DFT results

Calculations on Pb3SnCd2Se6 (P-3m1) with r²SCAN yield a formation energy of -0.6 eV/atom.

With r2SCAN+D3(BJ), we obtain for Na2H11PO8 (Pmn21) (-1.5% uniaxial strain along [100]) a lattice constant a of 6.957 Å, a lattice constant b of 6.423 Å, a lattice constant c of 9.027 Å, a density of 1.779 g/cm³, a mean distance to the nearest neighbour of 1.214 Å and a shortest distance from H to its first shell of neighbours of 0.976 Å. In the lab, Na2H11PO8 (Pmn21) shows a = 7.17, b = 6.36, c = 9.07 Å (diffraction, on the paper's own axes).

With HSE12, we obtain for CoTa7 (I4/mmm) a density of states within about 0.2 eV of the Fermi level of 0.591 states/eV per atom, a spin polarisation near the Fermi level of -10.20 % and a largest spin moment on one atom of 1.900 μB.

With MACE-MPA-0 (machine-learned potential), we obtain for ordered Hf0.5Zr0.5Ni4As2 (Cmmm) (-2% biaxial strain in the (100) plane) a volume of 13 Å³/atom.

Calculations on AgPtCa4 (C2/c) (+2.4% biaxial strain in the (001) plane, other dimensions held) with r²SCAN yield a mean distance to the nearest neighbour of 3.018 Å, a shortest distance from Pt to its first shell of neighbours of 2.955 Å and a longest distance from Pt to its first shell of neighbours of 3.377 Å.

With LDA, we obtain for WSBr4 (P-1) (on the lattice of WSCl4) a computed smallest direct gap of 1.061 eV.

Calculations on Cu2NiSc2 (I4/mmm) with PBEsol yield a lowest optical phonon at the zone centre (negative if imaginary) of 125.4 cm⁻¹.

With PBEsol, we obtain for PrRhNiPbSb (P4/nmm) a density of 10.27 g/cm³, a mean distance to the nearest neighbour of 2.676 Å, a lattice constant a of 4.353 Å, a lattice constant c of 10.77 Å and a mean distance from the Pb site to its 4 nearest neighbours of 2.649 Å.

With PET-MAD-S 1.6 (machine-learned potential), we obtain for Al2MoTi3 (P4/mmm) (at 6 GPa) a volume of 15 Å³/atom.

Calculations on Pd6Cu2B (Fm-3m) (+3% biaxial strain in the (001) plane, other dimensions held) with r²SCAN (remark: doubtful) yield an energy relative to the unstrained cell of 24.59 meV/atom.

Calculations on Al2CuCoAg2Ti2 (P-4m2) with LDA yield a lowest optical phonon at the zone centre (negative if imaginary) of 46.35 cm⁻¹.

With r²SCAN, we obtain for Pt2CoSi (Fmmm) a density of 14.78 g/cm³, a mean distance to the nearest neighbour of 2.435 Å, a lattice constant a of 7.342 Å, a lattice constant b of 7.389 Å, a lattice constant c of 7.906 Å and a mean distance from the Co site to its 2 nearest neighbours of 2.341 Å.